Simulation summary

Calculations on Pd (Fm-3m) with r2SCAN yield a DOS within ~0.2 eV of EF of 2.147 states/eV per atom and a mean Fermi velocity ⟨vF⟩ of 2.791 10⁵ m/s. With AM05, we obtain for Na3Ag2Cl5 (C2/m) (+0.75% uniaxial strain along [001]) a calculated direct gap Eg,dir of 2.861 eV. Calculations on VSn2S3Se3 (P3m1) ([1-100] axis strained by -3.6%, remaining dimensions unchanged) with LDA yield a calculated E_gap of 0.00 eV. With SCAN, we obtain for TiNbO4 (Pmma) (remark: doubtful: it includes the strain energy of another functional's geometry) a formation enthalpy of -2.98 eV atom⁻¹. Calculations on Sc3InAlN5 (R3m) (uniaxial strain ε = -1% along [1-100]) with PET-OMat-S (machine-learned potential) yield an average volume per atom of 11.2 Å^3/atom. Calculations on ordered Ta0.5Nb0.5C (P-6) with r2SCAN+rVV10+SOC yield a DOS within ~0.4 eV of EF of 0.461 states/eV per atom. Calculations on CsCl-type RuAl ((111) in-plane biaxial strain of +0.5%) with PET-MAD-S 1.6 (machine-learned potential) yield a total energy per atom referenced to zero strain of 0.808 meV per atom and an average of the two in-plane principal stresses (tension taken as positive) of 1.965 GPa. Calculations on PtCuAl5 (Cm) with r2SCAN yield an average volume per atom of 15.1 Å^3/atom. With revPBE, we obtain for Tl6SiGeF14 (Cmmm) (pressure: 1.5 GPa) an electron effective mass of 0.48 m_0. With LDA, we obtain for a sheet of Ge2PBr (-2% biaxial strain in its plane) (remark: without LO-TO splitting) a maximum zone-center phonon frequency (no LO-TO splitting) of 382 cm-1. With PET-OMat-S (machine-learned potential), we obtain for Ga3AlAs4 (P-4m2) (+1% biaxial strain in the (001) plane) a total energy per atom referenced to zero strain of 1.503 meV per atom and an average of the two in-plane principal stresses (tension taken as positive) of 1.003 GPa. Calculations on ordered Ge0.7Si0.3 (R3m) (uniaxial strain ε = -1% along [11-20]) with PBEsol yield a total energy per atom referenced to zero strain of 0.936 meV per atom and a uniaxial stress (tension positive) of -1.343 GPa. With PBEsol, we obtain for SnZn2CdO4 (Pm) a calculated E_gap of 0.52 eV. Calculations on Sr2HfZrO6 (P4/mcc) with PBEsol (remark: doubtful) yield a hole conductivity effective mass (directional harmonic mean) of 2.507 m_0. With MACE-MPA-0 (machine-learned potential), we obtain for MnFeCoNi (P2/m) (-2.25% biaxial strain in the (001) plane) a total energy per atom referenced to zero strain of 12.31 meV per atom and an average of the two in-plane principal stresses (tension taken as positive) of -8.528 GPa. With SevenNet-0 (machine-learned potential), we obtain for KTiSn2O6 (Amm2) an average volume per atom of 19.8 Å^3/atom. With PBE, we obtain for Sr2TiSnO6 (P4/mmm) a formation enthalpy of -2.64 eV atom⁻¹. With MACE-MPA-0 (machine-learned potential), we obtain for Fe2Pt3Ni3 (P4mm) a formation enthalpy of -0.15 eV atom⁻¹. With mBJ, we obtain for ordered Hf0.5Ti0.5I4 (P2) a calculated E_gap of 1.39 eV. Measurements on unstrained ZrN (Fm-3m) find a volume of 11.99 Å³/atom (diffraction). With r2SCAN, we obtain for B1 ZrN ((001) in-plane biaxial strain of +2.4%) an average volume per atom of 12.5 Å^3/atom. In experiments on AuCu3 (Pm-3m), the volume is 13.08 Å³/atom (diffraction). With PW91, we obtain for L12 AuCu3 an average volume per atom of 13.5 Å^3/atom. With r2SCAN, we obtain for elpasolite K2NaAlF6 ((111) in-plane biaxial strain of -1%) a static relative permittivity of 5.9. With r2SCAN, we obtain for Sc2InN3 (P-3m1) (on the lattice of Sc2GaN3) a hole conductivity effective mass (directional harmonic mean) of 0.396 m_0. With PBE, we obtain for RuAuAg2 (Pmm2) a D_calc of 12.74 g/cc, a mean nearest-neighbor separation of 2.733 Å, a cell parameter a of 2.733 Å, a unit cell dimension b of 4.811 Å, a c-axis lattice parameter of 5.093 Å and an average nearest-neighbor distance at the 12-coordinate Ru site of 2.870 Å.